Na4CuTeO6 [C2/c]; r2SCAN shifted to the HSE06 gap; refractive index n (λ → ∞): 1.77; high-frequency dielectric constant: 3.13; n(589 nm): 1.81; static electronic birefringence: 0.110; birefringence at a wavelength of 589 nm: 0.132; Abbe no.: 28
CaAgVO4 [Pnma]; r2SCAN shifted to the HSE06 gap; refractive index n (λ → ∞): 2.04; high-frequency dielectric constant: 4.15; n(589 nm): 2.10; static electronic birefringence: 0.133; birefringence at a wavelength of 589 nm: 0.159; Abbe no.: 23
Tl<sub>2</sub>MnNp<sub>2</sub>Se<sub>6</sub> [C2/m]; r2SCAN+rVV10 shifted to the HSE06 gap; refractive index n (λ → ∞): 2.73; high-frequency dielectric constant: 7.48; n(589 nm): 3.09; static electronic birefringence: 0.096; birefringence at a wavelength of 589 nm: 0.287; direct absorption onset at α = 1 μm⁻¹: 1.70 eV
molybdomenite (PbSeO<sub>3</sub>); r2SCAN shifted to the HSE06 gap; refractive index n (λ → ∞): 2.09; high-frequency dielectric constant: 4.38; n(589 nm): 2.15; static electronic birefringence: 0.124; birefringence at a wavelength of 589 nm: 0.127; Abbe no.: 26 [measured: refractive index 2.12 (mineral optics)]